DFT results

Within optB88-vdW, rhombohedral ReSSe in R3m, #160 is found to have a near-Fermi-level density of states (DOS, window half-width ≈ 0.2 eV) of 0.939 states/eV per atom and a ⟨vF⟩ of 2.531 10⁵ m/s.

Within PBE+D3(BJ), trigonal SnPtS₄ in P3̄m1, #164 (under biaxial strain of +0.75% in the (0001) plane) is found to have a direction-averaged hole mass mh (harmonic mean) of 1.137 m_e, a strain energy of 1.170 meV atom⁻¹ and a direction-averaged in-plane stress σip (positive for tension) of 1.297 GPa.

Within PBEsol, rhombohedral ordered Sn₀.₃Si₀.₇ in R3m, #160 is found to have an atomic volume of 24.0 Å3/atom.

trigonal HfWMo₂N₄ in P3m1, #156 (at 7.5 GPa) was studied in r²SCAN, where its a equals 2.869 Å, its c lattice constant equals 11.46 Å, its density equals 12.40 g cm⁻³, its mean distance to the closest neighbouring atom equals 2.177 Å, its distance from tungsten to the closest atom in its first coordination shell equals 2.171 Å and its distance from W to its farthest first-shell neighbor equals 2.178 Å.

Within r²SCAN+D3(BJ), α-AgF2 in Pbca (-1% uniaxial strain along [100]) is found to have an a of 5.146 Å, a b of 5.658 Å, a c lattice constant of 5.599 Å, a density of 5.943 g cm⁻³, a mean distance to the closest neighbouring atom of 2.088 Å and a distance from fluorine to the closest atom in its first coordination shell of 2.088 Å. When AgF2 (Pbca) is measured, a = 5.073, b = 5.529, c = 5.813 Å (diffraction, on the paper's own axes). When unstrained AgF2 (orthorhombic, Pbca) is measured, the density is 5.942 g/cm³.

Within MACE-MPA-0 (machine-learned potential), MgSn2ZnO4 in Pm is found to have an atomic volume of 15.6 Å3/atom.

monoclinic Ta₂MoC₃ in C2/m, #12 (uniaxial [001] strain of -0.75%) was studied in PBEsol, where its atomic volume equals 10.7 Å3/atom.

Within PBEsol, tetragonal ordered Ga₀.₂₅Al₀.₇₅S in I4̄2m, #121 is found to have an a of 7.360 Å, a c lattice constant of 5.802 Å, a density of 2.947 g cm⁻³, a mean distance to the closest neighbouring atom of 2.428 Å, a distance from sulfur to the closest atom in its first coordination shell of 2.267 Å and a distance from S to its farthest first-shell neighbor of 2.291 Å.

Within PET-MAD-S 1.6 (machine-learned potential), Zn2SSe in F-43m is found to have a ΔEf of -0.94 eV/atom.

Mn3SnO in P-4m2 was studied in PBE, where its near-Fermi-level density of states (DOS, window half-width ≈ 0.4 eV) equals 0.773 states/eV per atom and its maximum local spin moment equals 3.715 μ_B.

CsCl-type LiF was studied in SevenNet-0 (machine-learned potential), where its energy relative to the rock-salt phase equals 263.4 meV atom⁻¹.

Within PBEsol, Sn2HfSiO8 in Cmm2 is found to have a density of 7.124 g cm⁻³, a mean distance to the closest neighbouring atom of 1.912 Å, an a of 6.561 Å, a b of 6.581 Å, a c lattice constant of 6.175 Å and a ⟨d⟩ from the Hf site to its 6 NNs of 2.068 Å.

Within r²SCAN+rVV10, trigonal ordered GeS₀.₅Se₁.₅ in P3m1, #156 is found to have a near-Fermi-level density of states (DOS, window half-width ≈ 0.2 eV) of 0.138 states/eV per atom.

rhombohedral La₂InFeO₆ in R3̄, #148 was studied in r²SCAN, where its maximum local spin moment equals 4.108 μ_B.

hexagonal Ge₃C in P6̄m2, #187 was studied in GFN1-xTB (tight binding), where its lowest zone-center optical phonon frequency (negative if imaginary) equals 43.36 cm-1.

Within MACE-MPA-0 (machine-learned potential), rhombohedral MgAg₄Cd₂Sn in R3̄m, #166 (uniaxial [0001] strain of -1.5%) is found to have a strain energy of 0.949 meV atom⁻¹ and a uniaxial stress σ (positive in tension) of -1.044 GPa.